First-principles data

1. Sn₂Ge₂TeSe₃ (Cm, No. 8): PET-OMat-S (machine-learned potential) shear modulus (Hill average) 14.46 GPa, Young's modulus (Hill average) 37.31 GPa, highest zone-centre vibration of the computed cell 175.0 cm⁻¹, energy of mixing from SnGeTe2 and SnGeSe2 in the Pm structure -2.984 meV/atom, Poisson's ratio (Hill average) 0.290, longitudinal speed of sound in a polycrystal 2.969 km/s
2. Fe2O3 (R-3c), neutral Fe vacancy, 40-atom cell, Fe-rich: PBE (remark: doubtful) defect formation energy 1.2 eV
3. Hg₂STe(11-20) surface (P3m1, No. 156), film 8.8 angstroms in thickness: PBE theoretical band gap 0.9 eV
4. W₄Mo(010) surface (Fmmm, No. 69), film 4.5 angstroms in thickness: optB88-vdW work function 4.4 eV
5. Rh₃Co₂Al₅(100) surface (C2/m, No. 12), film 12.0 angstroms in thickness: PBE surface energy 2.2 J/m²
6. Pd4Ni2Si3 (Amm2), (010) surface, 15.9 Å film: r²SCAN surface energy 2.0 J/m²
7. InAlGa₄N₆ (Cm, No. 8): PBEsol density 5.894 g/cm³, mean distance to the nearest neighbour 1.942 Å, lattice constant a 16.84 Å, lattice constant b 3.221 Å, lattice constant c 5.242 Å, β of the conventional cell 90.08 °
8. ZnCdHfGeO₆ (R3, No. 146): PBE0 theoretical band gap 4.7 eV
9. Ru₅Si₃(100) surface (Pbam, No. 55), film 5.2 angstroms in thickness: LDA density of states within about 0.2 eV of the Fermi level 0.983 states/eV per atom
10. HfZrN₂ (C2/m, No. 12), C atom occupying a N lattice site (next to 2 Hf and 4 Zr), dopant: C, 25%: r²SCAN lattice constant a 10.73 Å, lattice constant b 3.237 Å, lattice constant c 5.630 Å, mean distance from the doped site to its 6 nearest neighbours 2.274 Å, change in volume per atom 2.167 %
11. WP2 (Cmc21), (010) surface, 16.7 Å film: BLYP density of states within about 0.2 eV of the Fermi level 0.324 states/eV per atom
12. CdZnSn2O6 (R3): PBEsol theoretical widest gap near the Fermi level 1.252 eV, theoretical gap between filled and empty levels 1.252 eV
13. Cd₂SnO₄ (Pbam, No. 55): PBEsol lattice constant a 5.571 Å, lattice constant b 9.929 Å, lattice constant c 3.199 Å, density 7.648 g/cm³, mean distance to the nearest neighbour 2.132 Å, mean distance from Cd to its 6 nearest neighbours 2.335 Å [experimental value: a = 5.546, b = 9.888, c = 3.193 Å (diffraction, on the paper's own axes)]
14. NaBaP(10-10) surface (P-62m, No. 189), film 6.8 angstroms in thickness: PBEsol electron affinity 2.1 eV
15. Si2CGe (P3m1), (11-20) surface, 6.8 Å film: PBEsol mean distance to the nearest neighbour 1.996 Å, distance between the film's outermost nuclei 6.788 Å, shortest distance between two atoms 1.825 Å
16. PbWO4 (C2/c): LDA lattice constant a 7.614 Å, lattice constant b 11.64 Å, lattice constant c 5.384 Å
17. InTe-I(101) surface, film 8.3 angstroms in thickness: rev-vdW-DF2 electron affinity 4.1 eV
18. ZrRuN2 (R-3m), (11-20) surface, 9.9 Å film: PBE (remark: doubtful: it includes the strain energy of another functional's geometry) surface energy 2.7 J/m²
19. HfCuGe(001) surface (I4/mmm, No. 139), film 6.7 angstroms in thickness: revPBE density of states within about 0.2 eV of the Fermi level 0.347 states/eV per atom
20. Pt₄GeSi₃ (Pm, No. 6): PBE lattice constant a 5.712 Å, lattice constant b 3.649 Å, lattice constant c 6.048 Å, density 12.35 g/cm³, mean distance to the nearest neighbour 2.447 Å, β of the conventional cell 90.20 °
21. SnGeSi (Pm, No. 6), neutral Sn vacancy (next to 2 Ge, 1 Si and 1 Sn), 24 atoms per supercell: PBE theoretical gap between filled and empty levels 0.000 eV
22. BaSrScTaO₆ (F-43m, No. 216): PBE (remark: doubtful) hole mass (harmonic mean over directions) 1.314 m_e
23. AlGaAs2 (P4/mmm), (110) surface, 10.7 Å film: PBE surface energy 0.3 J/m²
24. alpha-GeS, 2D sheet, 2-layer: rev-vdW-DF2 electron affinity 3.7 eV [experimental value: GeS (Pnma): electron affinity 4.11 eV (photoemission ionisation energy minus band gap)]